Computed values

Measurements on B (R-3m) find a linear thermal expansion coefficient of 6.4 10⁻⁶/K (in the basal plane, 298 to 1280 K, synchrotron X-ray powder diffraction) and a linear thermal expansion coefficient of 5.4 10⁻⁶/K (along c, 298 to 1280 K, synchrotron X-ray powder diffraction). With DFT (r2SCAN), we obtain for boron (space group Pnnm, No. 58) an axial thermal expansivity (1/a)(da/dT) at 300 K of 3.0 ppm/°C, a coefficient of linear thermal expansion (CLTE) parallel to b at 300 K of 3.1 ppm/°C and a c-axis CTE at 300 K of 7.6 ppm/°C.
Calculations on In2TiO5 (space group Pnma) with DFT (r2SCAN) yield an axial thermal expansivity (1/a)(da/dT) at 300 K of 6.4 ppm/°C, a coefficient of linear thermal expansion (CLTE) parallel to b at 300 K of 4.5 ppm/°C and a c-axis CTE at 300 K of 8.5 ppm/°C.
With DFT (r2SCAN), we obtain for epsilon1-copper germanide (space group Pmmn, No. 59) an axial thermal expansivity (1/a)(da/dT) at 300 K of 15.3 ppm/°C, a coefficient of linear thermal expansion (CLTE) parallel to b at 300 K of 21.0 ppm/°C and a c-axis CTE at 300 K of 20.0 ppm/°C.
With DFT (r2SCAN), we obtain for Sc4Ge2O (space group I4/mmm) an axial thermal expansivity (1/a)(da/dT) at 300 K of 0.7 ppm/°C, a coefficient of linear thermal expansion (CLTE) parallel to b at 300 K of 0.7 ppm/°C and a c-axis CTE at 300 K of 39.0 ppm/°C.
Calculations on Zr3O (space group R32, No. 155) with DFT (r2SCAN) yield an axial thermal expansivity (1/a)(da/dT) at 300 K of 6.2 ppm/°C, a coefficient of linear thermal expansion (CLTE) parallel to b at 300 K of 6.2 ppm/°C and a c-axis CTE at 300 K of 9.0 ppm/°C.
Calculations on chalcopyrite cadmium silicon arsenide (space group I-42d, No. 122) with DFT (r2SCAN) yield an axial thermal expansivity (1/a)(da/dT) at 300 K of 8.4 ppm/°C, a coefficient of linear thermal expansion (CLTE) parallel to b at 300 K of 8.4 ppm/°C and a c-axis CTE at 300 K of 0.7 ppm/°C.
With DFT (r2SCAN), we obtain for ScGe2 (space group Cmcm) an axial thermal expansivity (1/a)(da/dT) at 300 K of 17.0 ppm/°C, a coefficient of linear thermal expansion (CLTE) parallel to b at 300 K of 12.7 ppm/°C and a c-axis CTE at 300 K of 12.7 ppm/°C.
With r2SCAN+rVV10, we obtain for W3MoS8 (space group P-6m2) an axial thermal expansivity (1/a)(da/dT) at 300 K of 5.7 ppm/°C, a coefficient of linear thermal expansion (CLTE) parallel to b at 300 K of 5.7 ppm/°C and a c-axis CTE at 300 K of 9.6 ppm/°C.
With DFT (r2SCAN), we obtain for LaRu3B2 (space group P6/mmm, No. 191) an axial thermal expansivity (1/a)(da/dT) at 300 K of 9.8 ppm/°C, a coefficient of linear thermal expansion (CLTE) parallel to b at 300 K of 9.8 ppm/°C and a c-axis CTE at 300 K of 7.7 ppm/°C.
In the lab, GeO2 (phase not stated) shows a linear thermal expansion coefficient of 6 10⁻⁶/K (in the basal plane, 300 K). In the lab, GeO2 (tetragonal, P42/mnm) shows a linear thermal expansion coefficient of 1.61 10⁻⁶/K (along c, 300 K). Calculations on α-quartz germania with DFT (r2SCAN) yield an axial thermal expansivity (1/a)(da/dT) at 300 K of 12.2 ppm/°C, a coefficient of linear thermal expansion (CLTE) parallel to b at 300 K of 12.2 ppm/°C and a c-axis CTE at 300 K of 0.8 ppm/°C.
With r2SCAN+rVV10, we obtain for ordered WSe0.5S1.5 (space group P-6m2, No. 187) an axial thermal expansivity (1/a)(da/dT) at 300 K of 5.8 ppm/°C, a coefficient of linear thermal expansion (CLTE) parallel to b at 300 K of 5.8 ppm/°C and a c-axis CTE at 300 K of 9.5 ppm/°C.
With DFT (r2SCAN), we obtain for MgZn7O8 (space group Cm) an axial thermal expansivity (1/a)(da/dT) at 300 K of 2.3 ppm/°C, a coefficient of linear thermal expansion (CLTE) parallel to b at 300 K of 4.8 ppm/°C and a c-axis CTE at 300 K of 3.8 ppm/°C.
Calculations on SrAlSi (space group P-6m2, No. 187) with DFT (r2SCAN) yield an axial thermal expansivity (1/a)(da/dT) at 300 K of 6.1 ppm/°C, a coefficient of linear thermal expansion (CLTE) parallel to b at 300 K of 6.1 ppm/°C and a c-axis CTE at 300 K of 29.0 ppm/°C.
Calculations on Mg2Mn(PO4)2 (space group P21/c, No. 14) with r2SCAN+U yield an axial thermal expansivity (1/a)(da/dT) at 300 K of 1.2 ppm/°C, a coefficient of linear thermal expansion (CLTE) parallel to b at 300 K of 13.1 ppm/°C and a c-axis CTE at 300 K of 1.5 ppm/°C.
Calculations on Sr2YRuO6 (space group P21/c) with DFT (r2SCAN) yield an axial thermal expansivity (1/a)(da/dT) at 300 K of 14.5 ppm/°C, a coefficient of linear thermal expansion (CLTE) parallel to b at 300 K of -0.5 ppm/°C and a c-axis CTE at 300 K of 13.5 ppm/°C.
With DFT (r2SCAN), we obtain for Zr5Ge3 (space group P63/mcm, No. 193) an axial thermal expansivity (1/a)(da/dT) at 300 K of 5.3 ppm/°C, a coefficient of linear thermal expansion (CLTE) parallel to b at 300 K of 5.3 ppm/°C and a c-axis CTE at 300 K of 12.8 ppm/°C.